First-principles data

Compound; Space group; Case; Functional; Remark; Calculated Eg [eV]; measured
Bi2Se3; -; isolated sheet; HSE06 hybrid DFT; -; 1.48; -
WC-type MoP; -; under uniaxial strain of -2.4% in the [0001] direction, other dimensions fixed; r2SCAN meta-GGA; -; 0.00; unstrained MoP (P-6m2): band gap = 0 eV (a metal, no gap)
rhombohedral ordered AlP0.875As0.125; R3, No. 146; at the lattice parameters of Ga8P7As; optB88-vdW; -; 0.90; -
cubic ordered Sn0.125Si0.875; P-43m, No. 215; -; PBE0; -; 1.43; -
cubic KSn2; Fd-3m, No. 227; -; DFT (PBE); -; 0.00; -
ZrSnSe4; -; isolated sheet, +2% in-plane uniaxial strain perpendicular to the shortest lattice vector; DFT (PBE); -; 0.00; -
monoclinic SnSi5C6; Cm, No. 8; ε_[001] = +0.75%, uniaxial; HSE06@PBE; -; 2.79; -
tetragonal SnZnO2; P4mm, No. 99; pressurized to 1.5 GPa; HSE06@PBE; -; 1.82; -
trigonal ordered HfS0.5Se1.5; P-3m1, No. 164; biaxially strained by +2% in the (0001) plane, cell otherwise fixed; DFT-LDA; -; 0.43; unstrained HfS0.5Se1.5 (alloy, P-3m1): band gap = 1.35 eV (300 K, optical absorption edge)
Ge3N2P2; Pm; -; AM05; -; 0.00; -
trigonal LaScO3; P3m1, No. 156; -; HSE06 hybrid DFT; -; 5.10; LaScO3 (Pnma): band gap = 6.0 eV (onset of optical conductivity)
trigonal MoRu; P-3m1, No. 164; -; TPSS; -; 0.00; Mo0.5Ru0.5 (alloy): band gap = 0 eV (a metal, no gap)
orthorhombic In2AlN3; Cmc2_1, No. 36; +2.25% isotropic strain within the (100) plane; PBE+D4; -; 0.40; -
tetragonal PbGeSi14; P-42m, No. 111; -2% isotropic strain within the (100) plane; DFT (PBE); doubtful: so small a gap may close between the k-points; 0.05; -
rhombohedral ordered Ge0.75Si0.25; R3m, No. 160; -; HSEsol; -; 0.92; -
trigonal Zr3Mo3CN5; P3m1, No. 156; -; AM05; -; 0.00; -
cubic NaI; Fm-3m, No. 225; -; HSE06@PBE; -; 4.57; band gap = 5.8 eV
AlSb; F-43m; -1.6% uniaxial strain along [110]; r2SCAN+rVV10; -; 1.28; unstrained AlSb (F-43m): band gap = 1.62 eV (300 K)
Ge2SnN4; Pm; -; HSE06@PBE; -; 2.39; -
wurtzite MgO; P63mc; -; HSE06@PBE; -; 5.07; MgO (Fm-3m): band gap = 7.8 eV
monoclinic ordered W0.25Mo0.75O3; Pm, No. 6; -1% isotropic strain within the (001) plane; DFT (PBE); -; 1.08; -
trigonal Si2CGe; P3m1, No. 156; under uniaxial strain of -3.6% in the [0001] direction, other dimensions fixed; GFN1-xTB (tight binding); -; 0.00; -
In2Ga2P3As; R3m; +3% biaxial strain in the (0001) plane; DFT (PBEsol); doubtful: the gap is so narrow that the bands may be crossed or inverted; 0.14; -
orthorhombic Ta2NbN3; Pmm2, No. 25; under uniaxial strain of +3% in the [010] direction, other dimensions fixed; DFT (PBEsol); -; 0.00; -